DFT results

## Bi₃SeCl₇ (#156)
r2SCAN shifted to the HSE06 gap+SOC results
n(E ⊥ c) at 589 nm: 2.58
n (E ∥ c, λ = 589 nm): 2.41

## Ti₂Pt₂InBi (#122)
r2SCAN shifted to the HSE06 gap results
n(E ⊥ c) at 589 nm: 5.80
n (E ∥ c, λ = 589 nm): 6.03

## Na₅SbO₅ (#15)
r2SCAN shifted to the HSE06 gap results
real part of the refractive index for E ∥ b at 589 nm: 1.65
n (λ = 589 nm, E at 51° to a): 1.70
n(589 nm) at 33° from c: 1.71

## SrYScTe₄ (#10)
r2SCAN+rVV10 shifted to the HSE06 gap results
refractive index at 589 nm nearly normal to the ab plane: 3.03
real part of the refractive index for E ∥ b at 589 nm: 3.55
n (λ = 589 nm, E at 7° to a): 4.15

## β-copper tetraiodomercurate
r2SCAN+rVV10 shifted to the HSE06 gap results
n(E ⊥ c) at 589 nm: 2.75
n (E ∥ c, λ = 589 nm): 2.74
observed: Cu2HgI4 (I-42m): refractive index 2.168 (film, at 1064 nm)

## CsCeNiS₃ (#63)
r2SCAN+rVV10 shifted to the HSE06 gap results
refractive index at 589 nm for light polarized along a: 3.30
real part of the refractive index for E ∥ b at 589 nm: 2.47
n (E ∥ c, λ = 589 nm): 3.14

## Sr₃CaIrO₆ (#167)
r2SCAN shifted to the HSE06 gap results
n(E ⊥ c) at 589 nm: 1.25
n (E ∥ c, λ = 589 nm): 1.49

## difluorophenol (#19)
r2SCAN+rVV10 shifted to the HSE06 gap results
refractive index at 589 nm for light polarized along a: 1.73
real part of the refractive index for E ∥ b at 589 nm: 1.85
n (E ∥ c, λ = 589 nm): 1.66

## Ba₂PtH₆ (#64)
r2SCAN shifted to the HSE06 gap results
refractive index at 589 nm for light polarized along a: 2.23
real part of the refractive index for E ∥ b at 589 nm: 2.76
n (E ∥ c, λ = 589 nm): 2.76

## AgScTe2 (P2/m)
r2SCAN+rVV10 shifted to the HSE06 gap results
n(589 nm) at 3° from c: 3.53
refractive index n for 589 nm light polarised nearly normal to the b–c plane: 3.99
real part of the refractive index for E ∥ b at 589 nm: 4.01

## Mg₂SnGeP₄ (#82)
r2SCAN shifted to the HSE06 gap results
n(E ⊥ c) at 589 nm: 3.19
n (E ∥ c, λ = 589 nm): 3.29

## Bi₂InO₄Br (#123)
r2SCAN shifted to the HSE06 gap results
n(E ⊥ c) at 589 nm: 2.41
n (E ∥ c, λ = 589 nm): 2.33

## C13H8N4S4 (C2/c)
r2SCAN+rVV10 shifted to the HSE06 gap results
real part of the refractive index for E ∥ b at 589 nm: 1.67
n(589 nm) at 41° from c: 2.13
n (λ = 589 nm, E at 47° to a): 2.28

## C₁₂H₉Br₂O₄P (#7)
r2SCAN+rVV10 shifted to the HSE06 gap results
real part of the refractive index for E ∥ b at 589 nm: 1.76
n (λ = 589 nm, E at 37° to a): 1.82
n(589 nm) at 18° from c: 1.86

## AcNpN₃ (#167)
r2SCAN shifted to the HSE06 gap results
n(E ⊥ c) at 589 nm: 3.86
n (E ∥ c, λ = 589 nm): 3.79

## CsKHgCl₄ (#11)
r2SCAN+rVV10 shifted to the HSE06 gap results
real part of the refractive index for E ∥ b at 589 nm: 1.72
n (λ = 589 nm, E at 3° to a): 1.74
refractive index at 589 nm nearly normal to the ab plane: 1.75